Simulation summary

Task: estimate the PBEsol result for a neutral H interstitial in Be4ReGa [F-43m] (24-atom cell, from the pure elements).
Answer: defect formation energy 0.35 eV

Q: What does PBE give for Ga substituting for Si (site 1 of 2) in SiO2 [P-1] (1 in 12)?
A: The lattice constant a is 5.120 Å, the lattice constant b is 7.563 Å, the lattice constant c is 7.643 Å, the mean distance from the doped site to its 4 nearest neighbours is 1.826 Å and the change in volume per atom is 3.277 %.

Q: What does RPBE give for PbSiGe₂(11-20) [R3m, No. 160] (film 4.2 angstroms in thickness) (remark: doubtful: it includes the strain energy of another functional's geometry)?
A: The surface energy is 0.41 J/m².

Task: estimate the PBEsol result for Hf substituting for Nb (site 1 of 2) in TiNb2N3 [Cmcm] (25% Hf).
Answer: density of states within about 0.4 eV of the Fermi level 0.403 states/eV per atom

Task: estimate the PBEsol result for AlGaH6 [Imma].
Answer: hole mass (harmonic mean over directions) 0.513 m_e, shear modulus (Hill average) 29.96 GPa, Young's modulus (Hill average) 68.98 GPa, highest zone-centre vibration of the computed cell 1829 cm⁻¹, energy of mixing from AlH3 and GaH3 in the Fd-3m structure 12.65 meV/atom and Poisson's ratio (Hill average) 0.151

Q: What does HSE06 give for a two-dimensional structure of 2H-WSSe (3-layer slab)?
A: The calculated smallest direct gap is 0.933 eV.
Measurements on WSSe (alloy, P63/mmc) find an optical gap of 1.77 eV (1 layer, micro-photoluminescence peak).

Task: estimate the PET-MAD-S 1.6+D3(BJ) (machine-learned potential) result for a two-dimensional structure of LaScTe₃ [P3m1, No. 156] (1 monolayer).
Answer: cleavage energy 0.26 J/m²

Q: What does HSEsol give for rhombohedral GeTe(11-20) (film 4.2 angstroms in thickness)?
A: The electron affinity is 3.89 eV.
In the lab, GeTe (R3m) shows an electron affinity of 4.2 eV (2e+20 carriers per cm³, from Al-Al2O3-GeTe junction, tunnelling).